Simulation summary

r2SCAN with HSE06 band edges predicts that the oxygen self-interstitial in monoclinic rubidium tantalate (under the most favorable growth conditions for the defect) has a defect formation energy of the +2 charge state for EF at the valence band edge of -0.06 eV, a defect formation energy of the +1 charge state for EF at the valence band edge of 0.44 eV, a defect formation energy of the 0 charge state for EF at the valence band edge of 1.53 eV, a defect formation energy of the -1 charge state for EF at the valence band edge of 4.46 eV and a defect formation energy of the -2 charge state for EF at the valence band edge of 7.12 eV.
HSE predicts that monoclinic lanthanum nickel manganite (010) (2 O termination above La2NiMnO2, from the bulk band edges) has an electron affinity (EA) of 3.81 eV.
Experiment gives TiO2 (P42/mnm) an ionisation energy of 7.36 eV (single crystal, (001) face, photoelectron spectroscopy). HSE predicts that ramsdellite-type titania (001) (O termination above O and Ti, from the bulk band edges) has a VBM depth below vacuum of 8.59 eV.
HSE predicts that the (010) surface of NaAlO2 (Pna21) (ending in O over NaAl, from the bulk band edges) has an electron affinity (EA) of 1.72 eV.
r2SCAN+rVV10 predicts that CaCuBi (10-12) (P6_3/mmc) (CuBi termination above 2 Ca) has a displacement of surface copper atoms away from the middle of the slab of -0.94 Å and a displacement of surface bismuth atoms away from the middle of the slab of 0.11 Å.
r2SCAN+rVV10 predicts that C6H8Cl2CuN2 (20-1) (C2/m) (Cl termination above 2 H) has a surface energy γ of 0.20 J m-2.
r2SCAN+rVV10 with HSE06 band edges predicts that bromine substituting for tellurium in InGa2Te3 (C2/m) (4i site at (0.47, 0, 0.68)) has an emission bandwidth at room temperature for electron capture by a center of charge 0 of 0.36 eV.
r²SCAN gives a vacancy of Zr next to interstitial H in HfZrO4 (Pc) (an ordered alloy) (remark: the host may rearrange around v_Zr–H_i(+1); v_Zr(0) can rearrange into a lower defect; the host may rearrange around v_Zr(0); v_Zr can rearrange into a lower defect) a complex binding energy for V_Zr^0 + H_i^+ → (V_Zr–H_i)^+ (positive means attraction) of 1.29 eV.
HSE gives La on Sr's site in Sr2AlGeP (P21/m) (site 2e at 0.23 0.25 0.96) a transition level ε(+/0) measured from the VBM of 0.67 eV and a transition level ε(+/0) measured down from the CBM of 0.02 eV.
r²SCAN gives Ti3TaN (111) (Pm-3m) (a half layer of N termination above Ti3Ta) a workfunction of 4.47 eV.
HSE gives a complex of the oxygen self-interstitial and hafnium substituting for zirconium in baddeleyite (zirconium dioxide) a complex binding energy for Hf_Zr^0 + O_i^2+ → (Hf_Zr–O_i)^2+ (positive means attraction) of 0.00 eV, a complex binding energy for Hf_Zr^0 + O_i^0 → (Hf_Zr–O_i)^0 (positive means attraction) of -0.04 eV and a complex binding energy for Hf_Zr^0 + O_i^2- → (Hf_Zr–O_i)^2- (positive means attraction) of 0.00 eV.
r²SCAN predicts that HgBeS2 (101) (I-42d) (a half layer of S termination above Hg, from the bulk band edges) has an electron affinity (EA) of 4.71 eV.
r2SCAN+rVV10 with HSE06 band edges gives oxygen substituting for phosphorus in Cd2Sn2SbP3 (C2) (2b site (0, 0.77, 0.5)) (remark: further charges may be stable) a ZPL position for electron capture by a center of charge 0 of 0.42 eV, a relaxation energy for electron capture in charge state 0 of 0.42 eV, a mean phonon energy Eph for capture of an electron by the 0 charge state of 18 meV and a classical barrier for electron capture by multiphonon emission at a center of charge 0 of 0.00 eV.
r2SCAN+rVV10 gives AgIn3Sb2Te2 (101) (P-4m2) (Sb termination above In, Sb and In) a workfunction of 5.43 eV.
r²SCAN predicts that a neutral vacancy on the bismuth sublattice in bismuth indate (Pna2_1) (Bi-rich regime) has a defect formation energy (no ionic relaxation) of 8.06 eV and a change in total magnetic moment of 1 μ_B.
r2SCAN+rVV10 gives MgAu2F12 (P-4m2) a formation energy relative to the convex hull of 141 meV per atom, a cohesive energy of 2.81 eV/atom, a density of 4.76 g/cc and a formation energy with SOC of -1.506 eV/atom.
r2SCAN with HSE06 band edges predicts that silicon substituting for antimony in indium antimonate (P2_1/c) (remark: further charges may be stable) has a ZPL position for electron capture by a center of charge 0 of 1.41 eV, a relaxation energy for electron capture in charge state 0 of 1.01 eV, a mean phonon energy Eph for capture of an electron by the 0 charge state of 61 meV, a Huang–Rhys factor (lower bound) for electron capture in the 0 charge state of 16.7 and a classical barrier for electron capture by multiphonon emission at a center of charge 0 of 0.04 eV.
In the lab, SiSe2 (Ibam) shows a density of 3.65 g/cm³. In the lab, SiSe2 (phase not stated) shows a cohesive energy of 3.61 eV per atom (heats of formation). r2SCAN+rVV10 gives orthorhombic silicon diselenide a formation energy relative to the convex hull of 15 meV per atom, a cohesive energy of 3.90 eV/atom and a density of 3.68 g/cc.
HSE predicts that a complex of a hydrogen interstitial defect and zirconium substituting for lanthanum in hexagonal lanthana (remark: shallow levels aren't counted) has a highest stable charge state of 2 e and a most negative stable charge state of -2 e.
r²SCAN predicts that orthorhombic praseodymium gallate (001) (2 O termination above O, from the bulk band edges) (remark: 4f levels left out) has a VBM depth below vacuum of 6.71 eV.
r²SCAN predicts that a random substitutional alloy of Y2.5Lu2.5Ge3 (P6_3/mcm) has a formation energy of -0.89 eV/atom.
r2SCAN with HSE06 band edges gives phosphorus substituting for sulfur in scandium sesquisulfide (Fddd) (32h site at (0.12, 0.37, 0.21)) (remark: further charges may be stable) a ZPL position for electron capture by a center of charge 0 of 1.21 eV, a relaxation energy for electron capture in charge state 0 of 0.47 eV, a mean phonon energy Eph for capture of an electron by the 0 charge state of 34 meV, a Huang–Rhys factor (lower bound) for electron capture in the 0 charge state of 13.6, a classical barrier for electron capture by multiphonon emission at a center of charge 0 of 0.29 eV and an emission peak energy for radiative electron capture in charge state 0 of 0.74 eV.
r²SCAN predicts that a neutral vacancy on the fluorine sublattice in Ba3Sc(CO3)F7 (Cmcm) (Wyckoff position 4c at (0, 0.89, 0.25), F-rich limit) has a formation enthalpy of 6.55 eV.
r²SCAN gives PdPt2 (001) (I4/mmm) (Pd termination above Pt and, on the other side, Pt termination above Pt) a mean specific surface energy of 1.95 J m-2 and an isotropic part of the mean tensile surface stress of 2.7 N/m.